DFT results

trimagnesium dinitride (Ia-3), beryllium-on-magnesium substitution (BeMg), sublattice concentration 1/24 by M08-SO -> calculated maximum gap around the Fermi energy 5.178 eV, calculated E_gap (HOMO-LUMO) 5.178 eV; vs experimental value: undoped Mg3N2 (Ia-3): band gap 2.8 eV
KMgSiTe4Tl (I222), bromine-on-tellurium substitution (BrTe), sublattice concentration 1/16 by B1WC -> calculated maximum gap around the Fermi energy 1.189 eV, calculated E_gap (HOMO-LUMO) 1.189 eV, total spin magnetic moment of the cell 1 μB, largest local spin magnetic moment μ_spin 0.216 μB
CdS2Zn (Pm) by HSE -> calculated maximum gap around the Fermi energy 2.514 eV, calculated E_gap (HOMO-LUMO) 2.514 eV
CdAl4As4Se (R3m), Ge substituting for As (site 1 of 4), 1 in 16 by DD-r²SCANH (remark: doubtful: a missing or small moment may come from starting with too little spin, or none) -> calculated maximum gap around the Fermi energy 1.554 eV, calculated E_gap (HOMO-LUMO) 0.000 eV, total spin magnetic moment of the cell 0.000 μB, largest local spin magnetic moment μ_spin 0.000 μB
La3Mn2O14Sb3 (R-3m) by GGA-PBEsol (remark: doubtful) -> calculated maximum gap around the Fermi energy 0.608 eV
Ga8Se5S3 (P3m1) by rVV10 -> calculated maximum gap around the Fermi energy 0.490 eV, calculated E_gap (HOMO-LUMO) 0.490 eV
AlN2Sc (P2/m) by HSE -> calculated maximum gap around the Fermi energy 1.908 eV, calculated E_gap (HOMO-LUMO) 1.908 eV
aluminum monophosphide (P42/mnm) by HSE -> calculated maximum gap around the Fermi energy 2.547 eV, calculated E_gap (HOMO-LUMO) 2.547 eV; vs experimental value: AlP (F-43m): band gap 2.5 eV
stannite-type Cu2GeHgS4, sodium-on-germanium substitution (NaGe), sublattice concentration 1/4 by HSE (remark: doubtful: the run may have ended in a false, metastable or unconverged electronic or spin state) -> calculated maximum gap around the Fermi energy 0.855 eV, calculated E_gap (HOMO-LUMO) 0.000 eV, total spin magnetic moment of the cell 1 μB, largest local spin magnetic moment μ_spin 0.098 μB; vs experimental value: undoped Cu2GeHgS4 (high-temperature orthorhombic, Pmn21): band gap 1.6 eV
Al2As5Ga4P (P1) by HSE -> calculated maximum gap around the Fermi energy 1.861 eV, calculated E_gap (HOMO-LUMO) 1.861 eV
BaF5ISn2 (Pmma) by AM05 -> calculated maximum gap around the Fermi energy 2.479 eV, calculated E_gap (HOMO-LUMO) 2.479 eV
N2ScY (Pmm2) by SCAN+rVV10 -> calculated maximum gap around the Fermi energy 0.470 eV, calculated E_gap (HOMO-LUMO) 0.470 eV
6H-ZnS (P63mc) by DD-r²SCANH -> calculated maximum gap around the Fermi energy 3.892 eV, calculated E_gap (HOMO-LUMO) 3.892 eV; vs experimental value: band gap 3.84 eV (6H)
AlHg2LiSe4 (I-4) by N12-SX -> calculated maximum gap around the Fermi energy 1.937 eV, calculated E_gap (HOMO-LUMO) 1.937 eV
Cl6CsI (R-3m), neutral cesium vacancy (VCs), simulation box of 32 atoms by r²SCAN+rVV10 -> calculated maximum gap around the Fermi energy 2.333 eV, calculated E_gap (HOMO-LUMO) 0.000 eV
Si4Sn (I-4m2) by HISS+SOC -> calculated maximum gap around the Fermi energy 0.699 eV, calculated E_gap (HOMO-LUMO) 0.699 eV
Ge2Na2O7Zr (P-1), fluorine-on-oxygen substitution (FO) (site 4 of 7), sublattice concentration 1/14 by HSE -> calculated maximum gap around the Fermi energy 2.351 eV, calculated E_gap (HOMO-LUMO) 1.971 eV, total spin magnetic moment of the cell 1 μB
Cd2S5SeZn4 (Pm), bismuth-on-cadmium substitution (BiCd) (next to 4 S), sublattice concentration 1/4 by HSE -> calculated maximum gap around the Fermi energy 0.938 eV, calculated E_gap (HOMO-LUMO) 0.417 eV, total spin magnetic moment of the cell 1 μB, largest local spin magnetic moment μ_spin 0.289 μB
GaIn5Se6 (P3m1), silicon-on-indium substitution (SiIn) (site 2 of 5), sublattice concentration 1/20 by BEEF-vdW (remark: doubtful) -> calculated maximum gap around the Fermi energy 0.242 eV
Al3Ga5Sb8 (Pm) by HSE -> calculated maximum gap around the Fermi energy 0.958 eV, calculated E_gap (HOMO-LUMO) 0.958 eV
Ba3MgNbO9Ta (P3m1) by GW (G0W0 from r²SCAN) -> calculated maximum gap around the Fermi energy 4.724 eV, calculated E_gap (HOMO-LUMO) 4.724 eV
hexagonal GaTe (P63/mmc), S substituting for Te, 1 in 16 by r²SCAN+D3(BJ) -> calculated maximum gap around the Fermi energy 0.504 eV, calculated E_gap (HOMO-LUMO) 0.504 eV; vs experimental value: GaTe (P63/mmc): smallest direct gap 1.45 eV (film, optical transmission)
GeO8Si2Sn (Pm), nitrogen-on-oxygen substitution (NO) (site 2 of 8), N doping level: 12.5% by HSE06@PBE -> calculated maximum gap around the Fermi energy 2.778 eV, calculated E_gap (HOMO-LUMO) 2.778 eV, total spin magnetic moment of the cell 1 μB, largest local spin magnetic moment μ_spin 0.297 μB
Mg3O4Zn (P-43m) by PBEsol+SOC -> calculated maximum gap around the Fermi energy 2.681 eV, calculated E_gap (HOMO-LUMO) 2.681 eV